Computed values

With r2SCAN, we obtain for B2MnW2 [Immm] a theoretical band gap of 0.00 eV.
With HSE06, we obtain for F6RbSb [Fm-3m] a theoretical band gap of 8.04 eV.
Calculations on ClO4Rb [Pnma] with r2SCAN yield a theoretical band gap of 6.65 eV.
With r2SCANh, we obtain for tetragonal double perovskite O6Sr2WZn a theoretical band gap of 4.33 eV.
Calculations on spinel CdLu2S4 with HSE06 yield a theoretical band gap of 2.13 eV. In the lab, it shows a band gap of 2.5 eV (powder, 300 K, optical).
Calculations on TmPt3B [P4mm] with PBE (remark: 4f levels left out) yield a theoretical band gap of 0.00 eV.
With r2SCAN, we obtain for BaMn4Sn2 [P4_2/mnm] a theoretical band gap of 0.00 eV.
Calculations on RbFe(SO4)2 [C2/m] with r2SCAN+U yield a theoretical band gap of 2.31 eV.